Crystal & Space group & System & expt. & Functional & Remark & Result \\
\hline
PtPdSi$_2$ & Pmc2$_1$, No. 26 & - & - & GGA-PBE & - & atomic volume 15.2 Å³/atom \\
Ta$_2$ZrCN$_2$ & Pm, No. 6 & - & - & GGA-PBE & - & average nearest-neighbor distance at the 6-coordinate Zr site 2.282 Å \\
GeSi$_2$C$_2$Sn & P3m1, No. 156 & - & - & PET-OMat-S (machine-learned potential) & doubtful: it includes the strain energy of another functional's geometry & formation energy 0.09 eV per atom \\
KScHf$_2$O$_6$ & Amm2, No. 38 & - & - & r²SCAN & - & cell parameter a 8.162 Å; b-axis lattice constant 5.675 Å; lattice parameter c 5.948 Å; ρ 6.473 g/cm^3; mean nearest-neighbour (NN) spacing 2.085 Å \\
Tl$_2$O (thallium(I) oxide) & - & free-standing 2D crystal, +3% equibiaxial in-plane strain & - & GGA-PBEsol & - & ionization potential 4.83 eV \\
MnCoNi$_6$ & Pmm2, No. 25 & +2% axial strain in the [010] direction & - & GGA-PBE & - & net magnetization 1.06 μ_B/atom \\
CTiO$_4$ & R$\bar{3}$m, No. 166 & at a pressure of 8 GPa & - & GGA-PBE & - & atomic volume 15.2 Å³/atom \\
Li$_2$PtOsO$_6$ & R$\bar{3}$, No. 148 & -1% (0001) biaxial strain & - & GGA-PBE & - & atomic volume 10.1 Å³/atom \\
MnTe (manganese telluride) & P6$_3$/mmc, No. 194 & -0.5% (0001) biaxial strain & MnTe (P63/mmc): band gap = 1.3 eV (roughly, an indirect gap, at liquid-helium temperature, on a bulk sample) & GGA-PBE & - & calculated E$_{gap}$ 0.25 eV \\
Cu$_3$Cd$_3$P$_4$ & P$\bar{4}$3m, No. 215 & - & - & GGA-PBEsol & - & ρ 5.927 g/cm^3; mean nearest-neighbour (NN) spacing 2.437 Å; cell parameter a 5.673 Å; average nearest-neighbor distance at the 8-coordinate Cd site 2.753 Å \\
tetragonal Al$_{12}$MoTaTi$_2$ & P4/mmm & - & - & EAM (force field) & doubtful: it relaxed to a cell whose proportions differ from the given one's by over 8%; without LO-TO splitting & highest-frequency Γ mode without LO–TO splitting 285 cm^-1 \\
ZnGeN$_2$ (zinc germanium nitride) & P$\bar{6}$m2, No. 187 & lattice fixed to that of ZnSiN$_2$ & ZnGeN2 (Pna21): band gap = 3.4 eV (vapor-liquid-solid grown, photoluminescence) & revTPSS & - & calculated E$_{gap}$ 0.00 eV \\
BaSnN$_2$C$_2$S$_2$Cl$_2$ & Pm, No. 6 & +1.6% (001) biaxial strain & - & PET-OMat-S (machine-learned potential) & - & atomic volume 23.8 Å³/atom \\
MnNi$_3$Al$_2$ & P4/mmm, No. 123 & uniaxial ε_[100] = -2.25%, ε$_⊥$ = 0 & - & DFT-LDA & - & near-Fermi-level density of states (DOS, window half-width ≈ 0.2 eV) 0.582 states/eV per atom; spin polarization ratio near the Fermi energy -20.91 %; maximum local spin moment 3.351 μB \\
PdNi$_3$Ge$_2$Si$_2$ & Pm, No. 6 & +2% (001) biaxial strain & - & MACE-MPA-0 (machine-learned potential) & - & ΔE vs. the undeformed cell 5.932 meV per atom; average in-plane stress (tensile positive) 3.391 GPa \\
CsCl-type GdCd & - & - & - & PET-OMat-S (machine-learned potential) & without LO-TO splitting & highest-frequency Γ mode without LO–TO splitting 104 cm^-1 \\